Calculated properties

| crystal | space group | system | method | result | expt. |
|---|---|---|---|---|---|
| Bi2Pd | I4/mmm | -3.6% uniaxial strain along [110] | r²SCAN+rVV10 | mean atomic volume 24.4 Å^3/atom | unstrained Bi2Pd (I4/mmm): volume 24.46 Å³/atom (diffraction) |
| C15 HfZn2 | Fd-3m | - | PBEsol | B<sub>0</sub> 125 GPa | - |
| Zr<sub>2</sub>SrBaO<sub>6</sub> | No. 25 | - | PBE | calculated E<sub>g</sub> (direct) 3.553 eV | - |
| ZnHgCuO<sub>3</sub> | No. 8 | at 8 GPa | PET-OMat-S (machine-learned potential) | mean atomic volume 11.3 Å^3/atom | - |